Calculations on Ga3Co2Mn in P4/mmm, no. 123 (at 12 GPa) with BEEF-vdW yield a calculated Eg of 0.0 eV. With GGA-PBEsol, we obtain for FeTaTi2 in I4/mmm, no. 139 a calculated Eg of 0.0 eV. Calculations on TaPb2O4 in I4/mmm, no. 139 with WC yield a calculated Eg of 0.0 eV. In the lab, PbO (massicot, Pbcm) at ambient pressure shows a band gap of 2.8 eV. With r2SCAN+D3(BJ), we obtain for β-PbO in Pbcm, no. 57 (at 1 GPa) a calculated Eg of 2.4 eV. With HSE, we obtain for Bi2Ca5OSe in P4/mmm, no. 123 a calculated Eg of 1.6 eV. Calculations on FeCsF6 in R-3m, no. 166 with evGW@r2SCAN yield a calculated Eg of 7.3 eV. With HSE, we obtain for AlLaS3 in R-3c, no. 167 (-1.5% uniaxial strain along [1-100]) (remark: doubtful: the cells may differ in a second way, such as a distortion that only some of them made, so their differences needn't come from the stated change) a calculated Eg of 2.2 eV. Calculations on C32H22CuN8O4S4 in P1 with PBEsol+D3(BJ) yield a calculated Eg of 0.3 eV. Experiment gives PbCl2 (Pnma) a band gap of 4.86 eV (orthorhombic, 5 K, from n=1 and n=2 excitons, assumed hydrogenic, exciton series). Calculations on cotunnite (PbCl2) in Pnma, no. 62 with HSE yield a calculated Eg of 4.8 eV. With HSE, we obtain for ReSTe in F-43m, no. 216 (+3% uniaxial strain along [110]) a calculated Eg of 0.3 eV. When WSSe (P3m1) is measured, the optical gap is 1.84 eV (film, 1 layer, photoluminescence band centre). With HSE06@PBE, we obtain for WSSe in Pm, no. 6 (+0.75% uniaxial strain along [001]) a calculated Eg of 1.4 eV. When unstrained LaLuO3 (perovskite, Pnma) is measured, the optical gap is 5.6 eV. Calculations on LaLuO3 in P3m1 (+1.6% biaxial strain in the (11-20) plane) with mBJ yield a calculated Eg of 4.8 eV. Calculations on CuPt5P in P4/mmm, no. 123 (+1.2% uniaxial strain along [100]) with GGA-PBEsol yield a calculated Eg of 0.0 eV. Calculations on SrPtSbAs in P21/m with r²SCAN yield a calculated Eg of 0.0 eV. Calculations on Mo2WS2Se4 in Cm, no. 8 (-1.2% biaxial strain in the (001) plane) with LDA yield a calculated Eg of 1.0 eV. With HSE, we obtain for ZnMg2PbSe4 in Pm, no. 6 a calculated Eg of 1.7 eV. Measurements on Se (hexagonal, P3121) find a band gap of 1.74 eV (300 K, direct). With HSE06+D3, we obtain for Se in Cmcm, no. 63 a calculated Eg of 1.5 eV. Calculations on Hg3Pb2Te5 in I-4m2, no. 119 with GGA-PBEsol yield a calculated Eg of 0.3 eV. Calculations on Al8Pd in I4/mmm, no. 139 with SG4 yield a calculated Eg of 0.0 eV. Calculations on Ir2SrB2 in Fddd, no. 70 (+4.5% biaxial strain in the (001) plane) with TPSS yield a calculated Eg of 0.0 eV. Calculations on V2CSb in P63/mmc, no. 194 (+4.5% biaxial strain in the (0001) plane) with r²SCAN yield a calculated Eg of 0.0 eV. Calculations on FeWB2 in Pnma, no. 62 (+2% uniaxial strain along [001]) with LDA yield a calculated Eg of 0.0 eV. Calculations on C14H8O2 in P21/c with evGW0@r2SCAN yield a calculated Eg of 4.9 eV. With HSE, we obtain for Ag4Au3Mg2 in C2/m, no. 12 a calculated Eg of 0.0 eV.